According to r²SCAN, double perovskite cesium sodium yttrium fluoride has a density of 4.460 g/cm³, a mean distance to the nearest neighbour of 2.395 Å, a lattice constant a of 9.013 Å and a mean distance from the F site to its 2 nearest neighbours of 2.253 Å. As measured, it has a = 9.075 Å (powder, diffraction).
According to PBEsol, Mg2Sb [Fm-3m] has a density of 3.525 g/cm³, a mean distance to the nearest neighbour of 2.965 Å, a lattice constant a of 6.848 Å and a mean distance from the Sb site to its 8 nearest neighbours of 2.965 Å.
According to PW91, antifluorite magnesium stannide [Fm-3m] (remark: doubtful) has a density of states within about 0.2 eV of the Fermi level of 0.074 states/eV per atom.
According to LDA, cubic Sr₄TeS₃ [Pm-3m] has a birefringence (extraordinary less ordinary index) of 0.000.